{"compound": "Au4In7Bi", "space_group": "P-43m", "method": "r²SCAN", "lattice constant a [Å]": 6.648}
{"compound": "Co1 Ge1 Ti1", "space_group": "P31m, #157", "system": "Ru_Ge center (next to 3 Co and 6 Ti), 1 in 9", "method": "r²SCAN", "lattice constant a [Å]": 6.404, "lattice constant c [Å]": 3.477, "mean distance from the doped site to its 9 nearest neighbours [Å]": 2.546}
{"compound": "La2ScIr4Sb3", "space_group": "C222", "method": "r²SCAN", "lattice constant a [Å]": 6.139, "lattice constant b [Å]": 6.140, "lattice constant c [Å]": 11.42}
{"compound": "Ge1 Rh1 Zr1", "space_group": "Pnma, #62", "method": "r²SCAN", "lattice constant a [Å]": 6.627, "lattice constant b [Å]": 3.999, "lattice constant c [Å]": 7.571, "density [g/cm³]": 8.831, "mean distance to the nearest neighbour [Å]": 2.605, "shortest distance between two atoms [Å]": 2.495}
{"compound": "Ba3Dy2O5Cl2", "space_group": "Fmmm", "system": "Sr substituting for Dy, 1 in 4", "method": "GGA-PBEsol", "lattice constant a [Å]": 6.232, "lattice constant b [Å]": 6.230, "lattice constant c [Å]": 24.77, "mean distance from the doped site to its 5 nearest neighbours [Å]": 2.328, "change in volume per atom [%]": 1.503}
{"compound": "Co1 La2 Ru3", "space_group": "R-3m, #166", "method": "GGA-PBEsol", "lattice constant a [Å]": 5.297, "lattice constant c [Å]": 13.05}
{"compound": "Ag4 Mg8 Y1", "space_group": "C2/m, #12", "system": "Zn_Mg center (12-fold site), 1 in 16", "method": "r²SCAN", "lattice constant a [Å]": 11.17, "lattice constant b [Å]": 9.677, "lattice constant c [Å]": 5.606, "mean distance from the doped site to its 12 nearest neighbours [Å]": 2.996, "change in volume per atom [%]": -1.594}
{"compound": "Fe1 Si2 Zr6", "space_group": "P31m, #157", "method": "r²SCAN", "lattice constant a [Å]": 7.531, "lattice constant c [Å]": 3.513}
{"compound": "Al4 As1 Ga4 Sb7", "space_group": "Cm, #8", "system": "Cd_Ga center (site 2 of 4), 8.33% Cd", "method": "r²SCAN", "lattice constant a [Å]": 14.30, "lattice constant b [Å]": 4.329, "lattice constant c [Å]": 14.96, "mean distance from the doped site to its 4 nearest neighbours [Å]": 2.748, "change in volume per atom [%]": 0.634}
{"compound": "L12 TiCo3", "space_group": "Pm-3m", "system": "Ta substituting for Ti, 1 in 8", "method": "r²SCAN", "remark": "doubtful", "lattice constant a [Å]": 3.592, "mean distance from the doped site to its 12 nearest neighbours [Å]": 2.564, "change in volume per atom [%]": 0.294}
{"compound": "Ga6Al2P5Sb3", "space_group": "R3m", "method": "r²SCAN", "lattice constant a [Å]": 4.042, "lattice constant c [Å]": 79.58}
{"compound": "Ag5 Cl5 Hg4 P8", "space_group": "C2/m, #12", "method": "r²SCAN", "lattice constant a [Å]": 14.53, "lattice constant b [Å]": 11.01, "lattice constant c [Å]": 6.302}
{"compound": "As1 In4 Sb3", "space_group": "Pm, #6", "method": "r²SCAN", "lattice constant a [Å]": 7.487, "lattice constant b [Å]": 4.549, "lattice constant c [Å]": 7.872}
{"compound": "HgO", "space_group": "P3221", "system": "Se substituting for O, 1 in 12", "method": "HSE06+D3", "remark": "doubtful: two programs disagree under rev-vdW-DF2", "lattice constant a [Å]": 3.757, "lattice constant c [Å]": 8.987}
{"compound": "Mg3 Pb12 S11 Se3 Te1", "space_group": "Cm, #8", "method": "HSE06", "lattice constant a [Å]": 7.235, "lattice constant b [Å]": 12.52, "lattice constant c [Å]": 17.44}
{"compound": "Au3GeSb", "space_group": "P-1", "method": "GGA-PBEsol", "lattice constant a [Å]": 4.454, "lattice constant b [Å]": 6.770, "lattice constant c [Å]": 7.589, "density [g/cm³]": 12.41, "mean distance to the nearest neighbour [Å]": 2.635, "shortest distance between two atoms [Å]": 2.525}
{"compound": "double perovskite MgLa2TiO6", "expt.": "a = 5.564 Å (powder XRD, on the paper's own axes)", "method": "r²SCAN", "lattice constant a [Å]": 5.558, "lattice constant b [Å]": 5.588, "lattice constant c [Å]": 9.624}
{"compound": "Pb6SnTe7", "space_group": "R-3", "system": "Bi substituting for Te (next to 5 Pb and 1 Sn), 1 in 14", "method": "r²SCAN", "remark": "doubtful: the cells may differ in a second way, such as a distortion that only some of them made, so their differences needn't come from the stated change", "lattice constant a [Å]": 12.21, "lattice constant c [Å]": 11.30, "mean distance from the doped site to its 6 nearest neighbours [Å]": 3.229, "change in volume per atom [%]": 0.692}
{"compound": "Pd3In", "space_group": "Pm-3m", "system": "Li substituting for In, 1 in 8", "method": "r²SCAN", "lattice constant a [Å]": 3.990, "mean distance from the doped site to its 12 nearest neighbours [Å]": 2.803, "change in volume per atom [%]": -1.097}
{"compound": "Mg2 Pt9 Ru1", "space_group": "P4/mmm, #123", "system": "Ag_Pt center (site 3 of 4), 1 in 18", "method": "r²SCAN", "lattice constant a [Å]": 3.916, "lattice constant c [Å]": 11.85, "mean distance from the doped site to its 12 nearest neighbours [Å]": 2.802, "change in volume per atom [%]": 0.638}
{"compound": "Bi2 S4 Sr1", "space_group": "Cmcm, #63", "system": "As_S center (next to 4 Bi), 1 in 16", "method": "r²SCAN", "remark": "doubtful: the cell's symmetry or starting geometry may have kept it from a lower structure", "lattice constant a [Å]": 4.060, "lattice constant b [Å]": 13.38, "lattice constant c [Å]": 13.74, "mean distance from the doped site to its 4 nearest neighbours [Å]": 2.917, "change in volume per atom [%]": 1.135}
{"compound": "Al4 Mg1 Y1", "space_group": "P-3m1, #164", "expt.": "Al4 Mg1 Y1 (MgZn2 type, P63/mmc): density = 3.48 g/cm³ (X-ray density, X-ray diffraction)", "method": "r²SCAN", "lattice constant a [Å]": 5.513, "lattice constant c [Å]": 8.764, "density [g/cm³]": 3.184, "mean distance to the nearest neighbour [Å]": 2.844, "shortest distance between two atoms [Å]": 2.685}
{"compound": "As3 Ga5 In1 P3", "space_group": "Pmm2, #25", "method": "r²SCAN", "lattice constant a [Å]": 3.980, "lattice constant b [Å]": 11.95, "lattice constant c [Å]": 5.636}
{"compound": "Al2 Fe3 W2", "space_group": "R3m, #160", "system": "Ru_Fe center (site 3 of 3), 1 in 12", "method": "r²SCAN", "lattice constant a [Å]": 4.069, "lattice constant c [Å]": 19.70, "mean distance from the doped site to its 14 nearest neighbours [Å]": 2.688, "change in volume per atom [%]": 1.262}
{"compound": "S7 Ta1 Te1 W3", "space_group": "P1, #1", "method": "r2SCAN+D3(BJ)", "lattice constant a [Å]": 3.255, "lattice constant b [Å]": 5.624, "lattice constant c [Å]": 12.99}
{"compound": "Li1 Mn1 Sb1", "space_group": "P4/nmm, #129", "method": "r²SCAN", "lattice constant a [Å]": 4.523, "lattice constant c [Å]": 6.613}
{"compound": "As1 Ti2", "space_group": "P31m, #157", "system": "Ta_Ti center (11-fold site), 1 in 18", "method": "r²SCAN", "lattice constant a [Å]": 6.833, "lattice constant c [Å]": 3.562, "mean distance from the doped site to its 11 nearest neighbours [Å]": 2.878, "change in volume per atom [%]": 0.122}
{"compound": "S4 Se2 Sn2 Ta1", "space_group": "P-3m1, #164", "system": "Ga_Sn center, 1 in 8", "method": "r2SCAN+D3(BJ)", "lattice constant a [Å]": 3.592, "lattice constant c [Å]": 18.10, "mean distance from the doped site to its 6 nearest neighbours [Å]": 2.532, "change in volume per atom [%]": -1.596}
{"compound": "Mg1 O2 Zn1", "space_group": "Pm, #6", "system": "H_O center (site 2 of 6), 1 in 16", "method": "r²SCAN", "lattice constant a [Å]": 5.177, "lattice constant b [Å]": 6.556, "lattice constant c [Å]": 5.666, "mean distance from the doped site to its 4 nearest neighbours [Å]": 2.101, "change in volume per atom [%]": 1.667}
{"compound": "A15 Ti3Au", "system": "Zr_Au center, 25% Zr", "method": "r²SCAN", "lattice constant a [Å]": 5.134, "mean distance from the doped site to its 12 nearest neighbours [Å]": 2.902, "change in volume per atom [%]": 2.744}
{"compound": "As3 Y5", "space_group": "P6_3/mcm, #193", "system": "Sc_Y center (15-fold site), 1 in 20", "method": "r²SCAN", "lattice constant a [Å]": 8.479, "lattice constant c [Å]": 6.110, "mean distance from the doped site to its 15 nearest neighbours [Å]": 3.432, "change in volume per atom [%]": -0.838}
{"compound": "Hf1 Ir4 Zn2 Zr1", "space_group": "P4/mmm, #123", "method": "r²SCAN", "lattice constant a [Å]": 4.448, "lattice constant c [Å]": 6.276}